First-principles data

crystal; space group; case; method; remark; result; experiment
CuRh2O4; Fd-3m; +1% biaxial strain in the (001) plane; PBEsol; -; "density 7.169 g/cm3; mean nearest-neighbour (NN) spacing 2.018 Å; minimum first-shell coordination distance d_min of Cu 2.009 Å; longest Cu bond length in the first coordination shell 2.009 Å; lattice strain Δd/d_0 of the (001) planes -1.834 %"; -
Ge2SiN4; Cc, #9; uniaxial [010] strain of -3%; PBEsol; -; average electron effective mass 0.32 m0; -
SiGe; P6_3/mmc, #194; -; revPBE; -; average Fermi velocity 11.68 10⁵ m/s; -
delta′-niobium nitride; -; initial space group P63/mmc; PBEsol; -; bulk modulus K 342 GPa; NbN (hexagonal epsilon-NbN, P63/mmc): bulk modulus = 373.3 GPa (ceramic, 300 K, ultrasonic interferometry)
Fe13Mn3; P4/mmm; -; PBEsol; -; volume 10.8 Å³ per atom; -
CsLaNb2O7; P4/mmm; +2% uniaxial strain along [100]; RPBE; doubtful; directionally averaged hole effective mass (harmonic mean) 1.624 m0; -
cryolite-type Na3ScCl6; -; -2.4% biaxial strain parallel to (001), zero out-of-plane strain; PBE; -; "ΔE vs. the undeformed cell 5.157 meV/atom; half-trace of the in-plane stress tensor (compression negative) -1.491 GPa"; -
Si2CGe; Pmn2_1, #31; strained +1.2% in shear between [001] and [010]; GFN1-xTB (tight binding); -; "D(E) averaged from about 0.2 eV below to about 0.2 eV above E_F 0.058 states/eV per atom; ΔE vs. the undeformed cell 0.673 meV/atom; shear stress σ_s 1.110 GPa"; -
W3MoS2Se6; Pm, #6; -; GFN1-xTB (tight binding); -; volume 18.5 Å³ per atom; -
niobium pentoxide (Nb2O5); Pmmn, #59; under biaxial strain of +1.5% in the (010) plane; r2SCAN; -; "cell parameter a 3.878 Å; length of lattice vector b 12.78 Å; lattice parameter c 4.029 Å; density 4.422 g/cm3; mean nearest-neighbour (NN) spacing 1.858 Å; minimum first-shell coordination distance d_min of O 1.771 Å"; unstrained Nb2O5 (phase not stated): density = 4.47 g/cm³ (given as specific gravity)
Sn4GeSe10; P-3m1, #164; -; PBE+D3(BJ); -; volume 24.8 Å³ per atom; -
lead zirconate (PbZrO3); Pnma, #62; -; r2SCAN; -; "density 8.133 g/cm3; mean nearest-neighbour (NN) spacing 2.194 Å; cell parameter a 5.855 Å; length of lattice vector b 8.269 Å; lattice parameter c 5.843 Å; minimum nearest-neighbour distance for Pb 2.540 Å"; PbZrO3 (Pbam): density = 8.3 g/cm³
Ge2MoCrTe6; -; sheet, -2% biaxial strain in its plane; PBEsol; doubtful; work function 4.85 eV; -
zinc-blende gallium phosphide; -; -; PBEsol; -; bulk modulus K 85 GPa; bulk modulus = 88.7 GPa
BiIn3SeTe5; Cm, #8; -; MACE-MPA-0+D3(BJ) (machine-learned potential); -; minimum optical phonon frequency ω_min at the Γ point (imaginary modes negative) 19.95 1/cm; -
CoNiRuAl; I-4m2, #119; -; PBEsol; -; "density 8.548 g/cm3; mean nearest-neighbour (NN) spacing 2.552 Å; cell parameter a 3.609 Å; lattice parameter c 7.327 Å; mean bond length between the Ru site and its 12 nearest neighbours 2.565 Å"; -
SnBiSbTe4; -; 2D sheet; PBEsol; -; electron affinity (EA) 4.50 eV; -
Cs2Sr8Si3S5; Fmm2, #42; -; r2SCAN; doubtful; D(E) averaged from about 0.4 eV below to about 0.4 eV above E_F 0.454 states/eV per atom; -
Pb2SnHfO6; P4/mmm, #123; -; optB88-vdW; doubtful; directionally averaged hole effective mass (harmonic mean) 1.605 m0; -
B4 magnesium oxide; -; -; LDA; -; average electron effective mass 0.33 m0; -
YSc2In2N5; P1, #1; -; SevenNet-l3i5 (machine-learned potential); -; "Voigt–Reuss–Hill shear modulus 88.69 GPa; Young's modulus (Voigt–Reuss–Hill average) 226.9 GPa; highest zone-center phonon frequency of the computed cell 566.0 1/cm; total-energy difference E − E(ordered C2/m) 5.787 meV/atom; Poisson's ratio (Voigt–Reuss–Hill average) 0.279; polycrystalline longitudinal elastic wave velocity v_l 6.843 km/s"; -
MgGePBi; R3m; -; PBE; -; average Fermi velocity 7.532 10⁵ m/s; -
Hf2NbVN4; C2/m; +0.8% uniaxial strain along [010]; PBEsol; -; "D(E) averaged from about 0.2 eV below to about 0.2 eV above E_F 0.398 states/eV per atom; spin polarization ratio near the Fermi energy -2.69 %; largest local spin magnetic moment μ_spin 0.459 μB; ΔE vs. the undeformed cell 0.755 meV/atom; σ_uniaxial (tensile > 0) 2.875 GPa"; -
CoCu; P-6m2, #187; uniaxial [11-20] strain of +1.6%; PBEsol; -; volume 10.9 Å³ per atom; -